First-principles data

Compound & Space group & Theory & Remark & Result & lab value \\
\hline
Ba$_2$SiTe$_2$S$_2$ & #11 & r2SCAN+rVV10 & - & bulk modulus 32 GPa & - \\
ordered SrIn$_{0.5}$Ga$_2$Al$_{1.5}$ & #115 & r2SCAN & - & nearest neighbours (Ga–Al) 2.54 Å; nearest neighbours (In–Ga) 2.74 Å; nearest neighbours (Sr–Al) 3.42 Å & - \\
ScPd$_6$In$_8$ & #148 & r2SCAN & - & interband ε2 (3 eV) 12; interband ε2 (5 eV) 6.6 & - \\
Li3CuZr2S6 & C2/m & r2SCAN & - & mean electron mass 0.78 electron masses & - \\
Mn$_2$MoGa & #123 & r2SCAN & - & net moment 1.38 μB per atom & - \\
Sr2Y4Cu2Fe2O13 & C2/c & r2SCAN+U & - & volume 12.8 Å³ per atom & - \\
ordered Ta$_{1.5}$Nb$_{0.5}$GeC & #156 & r2SCAN & - & interband ε2 (0.5 eV) 32; interband ε2 (0.75 eV) 36; interband ε2 (1 eV) 41; interband ε2 (1.25 eV) 31; interband ε2 (1.5 eV) 29; interband ε2 (2 eV) 19 & - \\
MgPd$_7$As$_2$Te$_2$ & #139 & r2SCAN & - & field gradient Vzz (Mg) 0.02 ×10²¹ V/m²; field gradient Vzz (As) -7.56 ×10²¹ V/m²; field gradient's asymmetry (As) 0.00; quadrupole coupling size (As) 56.9 MHz; highest NQR line (As) 28.4 MHz; field gradient Vzz (Te) -14.6 ×10²¹ V/m² & - \\
Ca$_5$Pd$_6$Ag & #71 & r2SCAN & - & reflectance (450 nm) 38 %; reflectance (550 nm) 60 %; reflectance (633 nm) 63 %; reflectance (650 nm) 64 % & - \\
LiC$_{12}$ & #191 & r2SCAN+rVV10 & - & electrons per atom (filled shells, C 2p) 2.9; band centre from the Fermi level (filled shells, C 2p) -7.90 eV & - \\
Fe15Si & Pm-3m & r2SCAN & - & bulk modulus 177 GPa & - \\
La$_2$ScGe$_2$ & #127 & r2SCAN & - & electrons per atom (filled shells, La 5d) 2.2; band centre from the Fermi level (filled shells, La 5d) -1.87 eV; electrons per atom (filled shells, La 4f) 0.1; band centre from the Fermi level (filled shells, La 4f) -1.42 eV; electrons per atom (filled shells, Sc 3d) 1.6; band centre from the Fermi level (filled shells, Sc 3d) -1.25 eV & - \\
LaCu$_2$Sb$_2$O$_4$Te$_2$ & #139 & r2SCAN+rVV10 & - & states at the Fermi level per eV per atom of its element (Te 5s) 0.016; states at the Fermi level per eV per atom of its element (Te 5p) 0.55 & - \\
Nb$_3$ZnN & #63 & r2SCAN & metallic, and in good metals electrons carry most of the heat & bulk over shear modulus 2.15; longitudinal sound speed 6.47 km/s; transverse sound speed 3.47 km/s; mean sound speed 3.87 km/s; Debye temperature 473 K; minimum lattice thermal conductivity 1.3 W/(m K) & - \\
YScCF$_2$ & #156 & r2SCAN & - & mean electron mass 0.67 electron masses & - \\
BiCo$_3$O$_8$ & #4 & r2SCAN+U & - & volume 11.7 Å³ per atom & - \\
ScMgAu$_2$ & #123 & r2SCAN & - & energy of formation -0.75 eV per atom & - \\
Y$_2$NiSn & #11 & r2SCAN & - & elastic constant (C44) 47.2 GPa; elastic constant (C55) 35.4 GPa; elastic constant (C66) 53.2 GPa; elastic constant (C15) 6.1 GPa; elastic constant (C25) -5.7 GPa; elastic constant (C35) -3.3 GPa & - \\
Sn$_6$SbTe$_3$S$_2$ & #12 & r2SCAN+rVV10 & - & band centre from the Fermi level (filled shells, S 3p) -3.51 eV & - \\
Cd$_3$PCl$_3$ & #62 & r2SCAN+rVV10 & - & energy above hull 6 meV/atom; cohesive energy 2.61 eV/atom; density 4.38 g/cm³ & Cd3PCl3 (trigonal, P-3): density = 4.4 g/cm³ (powder, measured density) \\
CaYBiSe$_4$ & #10 & r2SCAN+rVV10 & - & computed least direct gap with spin-orbit coupling 1.52 eV & - \\
ordered Sr$_{2.5}$Ca$_{1.5}$Co$_3$FeO$_{12}$ & #1 & r2SCAN+U & - & volume 11.2 Å³ per atom & - \\
FeGeIrO6 & P-31c & r2SCAN+U & - & states at the Fermi level 0.17 per eV per atom & - \\
NdAu2Si2 & I4/mmm & r2SCAN & - & volume 19.0 Å³ per atom & volume = 18.63 Å³/atom (diffraction) \\
La$_4$Bi$_2$SbN$_2$ & #12 & r2SCAN+rVV10 & metallic, and in good metals electrons carry most of the heat & bulk over shear modulus 2.05; longitudinal sound speed 3.40 km/s; transverse sound speed 1.85 km/s; mean sound speed 2.06 km/s; Debye temperature 200 K; minimum lattice thermal conductivity 0.42 W/(m K) & - \\
Ca$_2$Cu$_2$Si & #15 & r2SCAN & - & interband ε2 (0.5 eV) 56; interband ε2 (0.75 eV) 46; interband ε2 (1 eV) 41; interband ε2 (1.25 eV) 32; interband ε2 (1.5 eV) 24; interband ε2 (2 eV) 17 & - \\
Pd$_4$Pt$_4$Au & #139 & r2SCAN & - & states at the Fermi level 1.39 per eV per atom & - \\
KEuPdO$_3$ & #12 & r2SCAN & - & bulk modulus 82 GPa & - \\
Y$_3$Zn$_3$Si$_2$ & #63 & r2SCAN & - & volume 20.8 Å³ per atom & - \\
RuSbO4 & P21/c & r2SCAN & - & mean Bader basin volume (Ru) 11.9 Å³; mean Bader basin volume (Sb) 9.3 Å³; mean Bader basin volume (O) 11.6 Å³ & - \\
Ca3Pd3Cu2 & Cmcm & r2SCAN & - & unscreened plasma energy of free electrons 3.60 eV; least unscreened plasma energy over polarisations 3.20 eV; lowest plasmon 7.87 eV; plasmonic quality −ε1/ε2 at 633 nm 0.35; sunlight absorbed by an opaque piece 42 %; daylight through a 10 nm film 39 % & - \\
Ca$_2$Pd$_3$Si$_2$ & #12 & r2SCAN & - & interband ε2 (3 eV) 10; interband ε2 (5 eV) 5.5 & - \\